According to GGA-PBEsol, substitutional W on the vanadium site (W$_{\mathrm{V}}$) in VMoB$_{4}$ (Pmmm) (1/4 substitution) has a lattice parameter a of 3.028 Å, a lattice constant b of 3.130 Å, a c of 5.248 Å, an average of the 12 shortest interatomic distances from the doping site of 2.364 Å and a per-atom volume change ΔV/V$_{0}$ of 1.480 %.
According to AM05, the orthorhombic W$_{2}$C (001) surface (5.2 Å thick film) has a workfunction of 3.76 eV. Experimentally, W2C (phase not stated) has a work function of 4.58 eV (thermionic emission).
According to r²SCAN, the AlWMo (100) surface (I4mm) (4.8 Å thick film) has a ⟨d$_{NN}$⟩ of 2.573 Å, a vertical distance between the film's topmost and bottommost nuclei of 3.360 Å and a shortest nearest-neighbor distance of 2.385 Å.
At the GGA-PBEsol level, Eu3Sb5O12 (I-43m) shows a lattice parameter a of 10.84 Å. Experiment gives Eu3Sb5O12 (I-43m) a = 11.036 Å (diffraction).
At the LDA level, WHf$_{2}$MoSe$_{8}$ (Pmm2) shows a DOS near E$_{F}$ (about ±0.4 eV) of 0.553 states/eV per atom.
At the PET-OMat-S (machine-learned potential) level, TiIrSi$_{2}$ (Pmn2$_{1}$) shows a wavenumber of the lowest-lying optical phonon at the Brillouin zone centre (negative if imaginary) of 34.05 cm^-1.
At the GGA-PBEsol level, Sc$_{2}$TaNbO$_{8}$ (P2) shows a lattice parameter a of 4.797 Å, a lattice constant b of 5.657 Å, a c of 5.077 Å, a ρ of 5.928 g/cm3, a ⟨d$_{NN}$⟩ of 1.942 Å and a conventional unit-cell parameter β of 91.28 °.
At the GGA-PBE level, the HfTiSi$_{2}$C$_{4}$ (11$\bar{2}$0) surface (P3m1) (4.9 Å thick film) shows a valence band maximum below the vacuum level of 3.93 eV.
At the GGA-PBE level, Ge$_{3}$C$_{2}$ (Cm) shows a DOS near E$_{F}$ (about ±0.4 eV) of 0.103 states/eV per atom.
According to r2SCAN+D3(BJ), a two-dimensional (2D) nanosheet of BiSbSeTe$_{2}$ (P2/m) (1 layer thick) has an energy of cleavage of 0.31 J/m^2.
According to r²SCAN, a (010) surface slab of IrPt (approx. thickness 8 Å, Co instead of the outermost Ir) has a workfunction of 4.96 eV.
At the r²SCAN level, substitutional N on the O site (NO) (site 2 of 4) in HfZr$_{3}$O$_{8}$ (P$\bar{4}$m2) (N doping level: 12.5%) shows a net spin magnetisation per cell of 1 Bohr magnetons and a highest spin moment of any atom of 0.561 Bohr magnetons.
According to r²SCAN, the (010) surface of Ag2CuSn (P21/m) (6.8 Å film) has a workfunction of 4.44 eV.
According to GGA-PBE, Cr3S4 (C2/m) (remark: not the ground state) has a DOS near E$_{F}$ (about ±0.2 eV) of 0.498 states/eV per atom, a spin polarisation near the Fermi level of 44.30 % and a highest spin moment of any atom of 2.929 Bohr magnetons. Measurements on it find an ordered moment of 2.3 μB (monoclinic, for Cr, neutron diffraction).
According to GGA-PBEsol, the (010) surface of HfTiN2 (Pmmn) (8.8 Å film) has a workfunction of 2.49 eV.
According to GGA-PBEsol, substitutional Mg on the In site (MgIn) (site 1 of 2) in In$_{2}$Ga$_{2}$AlP$_{5}$ (Cm) (1/6 substitution) has a lattice parameter a of 6.830 Å, a lattice constant b of 3.952 Å, a c of 16.52 Å, an average of the 4 shortest interatomic distances from the doping site of 2.467 Å and a per-atom volume change ΔV/V$_{0}$ of -0.622 %.
According to PET-OMat-S (machine-learned potential), CrSnO$_{4}$ (Cmmm) has a wavenumber of the lowest-lying optical phonon at the Brillouin zone centre (negative if imaginary) of -192.5 cm^-1.
At the GGA-PBEsol level, a neutral Fe vacancy defect (VFe) in L12 AlFe$_{3}$ (Fe-rich environment, 32 atoms per supercell) shows a formation energy E$_{f}$ of 1.92 eV.
According to GGA-PBE, substitutional In on the Ge site (InGe) in Pt$_{4}$GeSi (Cmmm) (1/4 substitution) has a DOS near E$_{F}$ (about ±0.4 eV) of 0.302 states/eV per atom.
According to LDA, As$_{2}$SSeBrCl (Pm) (remark: doubtful: it includes the strain energy of another functional's geometry) has a mixing enthalpy with respect to P21/m As$_{2}$SSeBr$_{2}$ and P21/m As$_{2}$SSeCl$_{2}$ of 2.616 meV atom⁻¹.
At the GGA-PBEsol level, the TiSi (100) surface (Cmmm) (3.6 Å thick film) shows a surface energy of 1.80 J/m^2.
At the PBE+D3(BJ) level, Mg$_{4}$ZnO$_{5}$ (C2/m) shows a calculated maximum bandgap in the neighbourhood of the Fermi energy of 3.590 eV and a calculated energy of the lowest unoccupied state relative to the highest occupied state of 3.590 eV.
According to GGA-PBE, a two-dimensional (2D) nanosheet of Si$_{6}$As$_{5}$P has a ⟨d$_{NN}$⟩ of 2.358 Å, a geometric thickness (center to center of the outermost atoms) of 4.874 Å, a lattice parameter a of 3.668 Å, a lattice constant b of 21.26 Å, an average bond length from P to its 3 closest atoms of 2.307 Å and an average bond length from As to its 3 closest atoms of 2.407 Å.
According to GGA-PBEsol, Zn$_{4}$S$_{3}$O (Pm$\bar{3}$m) has a ρ of 5.410 g/cm3, a ⟨d$_{NN}$⟩ of 2.429 Å, a lattice parameter a of 4.859 Å, an average bond length from O to its 6 closest atoms of 2.429 Å and an average bond length from S to its 6 closest atoms of 2.429 Å.
According to GGA-PBEsol, the AuCuSn$_{8}$ (010) surface (C222) (11.6 Å thick film) (remark: doubtful) has a DOS near E$_{F}$ (about ±0.2 eV) of 0.498 states/eV per atom.
At the GGA-PBEsol level, substitutional Sn on the Al site (SnAl) (11-fold site) in Pt$_{2}$Al$_{3}$ (P$\bar{3}$m1) (1-in-27 doping, with -0.8% equibiaxial strain parallel to (0001)) shows a substitutional energy of 1.31 eV.
At the GGA-PBEsol level, tetragonal Zn$_{3}$P$_{2}$ shows a lattice parameter a of 7.986 Å and a c of 11.22 Å. Experimentally, Zn3P2 (P42/nmc) has a = 8.12, c = 11.47 Å (D5_9 type).
At the GGA-PBEsol level, the (001) surface of theta-Al2O3 (C2/m) (21.7 Å film) shows a valence band maximum below the vacuum level of 6.68 eV.
According to PET-OMAD-S (machine-learned potential), K$_{2}$AlInTe$_{4}$ (I$\bar{4}$2m) has a polycrystalline transverse sound velocity of 1.617 km/s and a θ$_{D}$^el of 167.7 K.
At the r2SCAN+rVV10 level, a neutral O vacancy in brucite H2MgO2 (P-3m1) (45-atom cell) shows a mean outward relaxation of the nearest neighbours around the defect of -0.922 Å and a maximum host-atom displacement of 0.922 Å.
At the LDA level, In$_{3}$GaAlP$_{2}$As$_{3}$ (Cm) shows a volume of 24.2 Å³/atom.
According to GGA-PBEsol, a neutral vacant chlorine site in caesium silver indium chloride double perovskite (30-atom host supercell) has a mean outward relaxation of the nearest neighbours around the defect of 0.032 Å and a maximum host-atom displacement of 0.229 Å.